Computed values

Compound  Symmetry  Case  Functional  Remark  Result  measured
low cristobalite (silica)  -  -  PBE+D3  doubtful: it includes the strain energy of another functional's geometry  ΔE<sub>f</sub> -2.74 eV/atom  formation enthalpy = -909.5 kJ/mol (α-cristobalite, 298 K)
As<sub>3</sub>Ga<sub>2</sub>In  Imm2, no. 44  +4.5% strain applied along the [001] axis  SevenNet-0 (machine-learned potential)  -  min. optical phonon freq. at Γ (imag. as negative) 62.67 cm-1  -
S<sub>2</sub>Se<sub>2</sub>TiZr  P3m1, no. 156  biaxially strained by +1% in the (0001) plane  PBE+D3(BJ)  -  length of lattice vector a 3.591 angstrom; cell length c 23.04 angstrom; density 4.662 g/cm^3; mean nearest-neighbour (NN) spacing 2.558 angstrom; shortest Zr–neighbor distance in the first coordination shell 2.547 angstrom; longest Zr–X distance (X = first-shell neighbor) 2.661 angstrom  -
B1 cadmium oxide  -  -  r2SCAN+D3(BJ)  -  average volume per atom 12.9 Å^3/atom  volume = 12.94 Å³/atom (diffraction)
ordered Hf<sub>0.25</sub>Ti<sub>0.75</sub>N  Cmmm, no. 65  biaxially strained by -1% in the (001) plane  LDA (VWN)  -  average DOS within approximately ±0.2 eV of the Fermi level 0.408 states/eV per atom  -
Ag2CuBr3  P-3m1  -  DFT (PBEsol)  doubtful: the cell is unstable against strain in DFT  second-order elastic constant C<sub>11</sub> 41.94 GPa; second-order elastic constant C<sub>12</sub> 72.85 GPa; second-order elastic constant C<sub>13</sub> 51.93 GPa; second-order elastic constant C<sub>33</sub> 73.59 GPa; second-order elastic constant C<sub>44</sub> 15.54 GPa  -
Ge<sub>2</sub>O<sub>8</sub>SiSn  Pmmm, no. 47  -  SevenNet-0 (machine-learned potential)  -  average volume per atom 10.1 Å^3/atom  -
AlCoGa  F-43m, no. 216  -  r2SCAN meta-GGA  without LO-TO splitting  top zone-centre optical mode 298 cm-1  -
F<sub>3</sub>LiMg  Pm-3m, no. 221  -  PBE+D3(BJ)  -  calculated min. direct gap 6.451 eV  -
SSeW  -  two-dimensional (2D) nanosheet, +2% in-plane uniaxial strain perpendicular to the shortest lattice vector  DFT (PBEsol)  -  resulting in-plane strain in the transverse direction -0.345 %  -
Se<sub>8</sub>TaW<sub>3</sub>  Pmm2, no. 25  biaxially strained by +1.5% in the (010) plane  PBE+D3(BJ)  -  longest Se–X distance (X = first-shell neighbor) 2.588 angstrom; relative change in the (010) interplanar spacing -0.496 %  -
orthorhombic calcium titanate  -  biaxially strained by -1% in the (001) plane  rigid-ion Morse (force field)  -  strain energy per atom 2.544 meV/atom; average in-plane stress (tensile positive) -3.691 GPa  -